| Crystal | Symmetry | System | Method | Result | measured |
|---|---|---|---|---|---|
| CaF2-type NiSi2 | - | Co at the Si position (Co_Si), 1 of 32 replaced | r2SCAN | a-axis length 5.366 Å; lattice volume change on a per-atom basis -0.776 % | - |
| Si3 Ti5 | P6_3/mcm, hexagonal | Bi at the Ti position (Bi_Ti) (8-fold site), 1 of 30 replaced | r2SCAN | a-axis length 7.487 Å; lattice constant c 5.143 Å; ⟨d⟩ from the doped site to its 8 NNs 2.751 Å; lattice volume change on a per-atom basis 1.751 % | - |
| Al3 As1 P2 | P3m1, trigonal | Se at the As position (Se_As), 1 of 4 replaced | r2SCAN | a-axis length 3.918 Å; lattice constant c 9.545 Å; ⟨d⟩ from the doped site to its 4 NNs 2.524 Å; lattice volume change on a per-atom basis -0.464 % | - |
| In2 Se3 Sn1 | P2_1/m, monoclinic | - | r2SCAN | a-axis length 6.644 Å; unit cell dimension b 4.204 Å; lattice constant c 12.96 Å; conventional unit-cell parameter β 97.04 degrees | - |
| Ge1 Hf1 O4 | P2_12_12, orthorhombic | - | HSE06 | a-axis length 4.602 Å; unit cell dimension b 5.013 Å; lattice constant c 5.508 Å; volumetric mass density 8.236 g/cm³; mean nearest-neighbour (NN) spacing 1.907 Å; closest atom–atom distance 1.855 Å | - |
| Ge1 Hf3 O8 | P2/m, monoclinic | Zr at the Hf position (Zr_Hf) (site 1 of 2), 1 of 6 replaced | HSE06 | a-axis length 4.723 Å; unit cell dimension b 3.158 Å; lattice constant c 9.476 Å; ⟨d⟩ from the doped site to its 6 NNs 2.087 Å; lattice volume change on a per-atom basis 0.195 % | - |
| As3 In1 Pd4 Sr2 | C222, orthorhombic | Na at the Sr position (Na_Sr), 1 of 6 replaced | r2SCAN | a-axis length 6.184 Å; unit cell dimension b 6.182 Å; lattice constant c 10.69 Å; ⟨d⟩ from the doped site to its 17 NNs 3.402 Å; lattice volume change on a per-atom basis -0.787 % | - |
| Cd4 Mg4 Se5 Te3 | Pm, monoclinic | Na at the Mg position (Na_Mg) (site 2 of 4), 1 of 8 replaced | r2SCAN | a-axis length 7.648 Å; unit cell dimension b 4.368 Å; lattice constant c 14.42 Å; ⟨d⟩ from the doped site to its 4 NNs 2.853 Å; lattice volume change on a per-atom basis 0.351 % | - |
| C1 Hf1 N1 Nb1 | P4mm, tetragonal | P at the N position (P_N) (site 1 of 4), 25% P-doped | r2SCAN | a-axis length 3.201 Å; lattice constant c 19.51 Å; ⟨d⟩ from the doped site to its 6 NNs 2.658 Å; lattice volume change on a per-atom basis 8.497 % | - |
| Al1 Ga1 Sb2 | I-42d, tetragonal | Sn at the Sb position (Sn_Sb), 1 of 16 replaced | r2SCAN | a-axis length 6.142 Å; lattice constant c 12.38 Å; ⟨d⟩ from the doped site to its 4 NNs 2.646 Å; lattice volume change on a per-atom basis 0.083 % | - |
| K2 P2 Si1 | Ibam, orthorhombic | - | r2SCAN | a-axis length 6.868 Å; unit cell dimension b 12.98 Å; lattice constant c 6.092 Å; volumetric mass density 2.058 g/cm³; mean nearest-neighbour (NN) spacing 2.696 Å; mean P–neighbor distance (2 nearest neighbors) 2.268 Å | a = 6.867 Å (quoted from Eisenmann and Somer, on the paper's own axes) |
| Ba3 O1 Sn1 | Imma, orthorhombic | - | r2SCAN | a-axis length 7.733 Å; unit cell dimension b 10.94 Å; lattice constant c 7.742 Å | a = 7.676, b = 10.856, c = 7.676 Å (single crystal, 100 K, single-crystal XRD, on the paper's own axes) |
| Na1 Ni1 O2 | P2_1/c, monoclinic | - | HSE06 | a-axis length 5.444 Å; unit cell dimension b 3.000 Å; lattice constant c 4.972 Å; volumetric mass density 4.837 g/cm³; mean nearest-neighbour (NN) spacing 1.980 Å; conventional unit-cell parameter β 106.0 degrees | Na1 Ni1 O2 (monoclinic low-temperature form, C2/m): density 4.72 g/cm³ |
| Hf1 Ni1 Si2 | P4/nmm, tetragonal | - | r2SCAN | a-axis length 3.670 Å; lattice constant c 8.767 Å; volumetric mass density 8.251 g/cm³; mean nearest-neighbour (NN) spacing 2.480 Å; closest atom–atom distance 2.287 Å | - |
| Mg2 Si1 | Fm-3m, cubic | W at the Mg position (W_Mg), 1 of 32 replaced | r2SCAN | a-axis length 6.315 Å; ⟨d⟩ from the doped site to its 4 NNs 2.593 Å; lattice volume change on a per-atom basis -1.105 % | - |
| Al3 Ir1 | P6_3/mmc, hexagonal | Sn at the Ir position (Sn_Ir), 5.56% Sn-doped | PBEsol | a-axis length 4.294 Å; lattice constant c 7.736 Å; ⟨d⟩ from the doped site to its 11 NNs 2.868 Å; lattice volume change on a per-atom basis 1.221 % | - |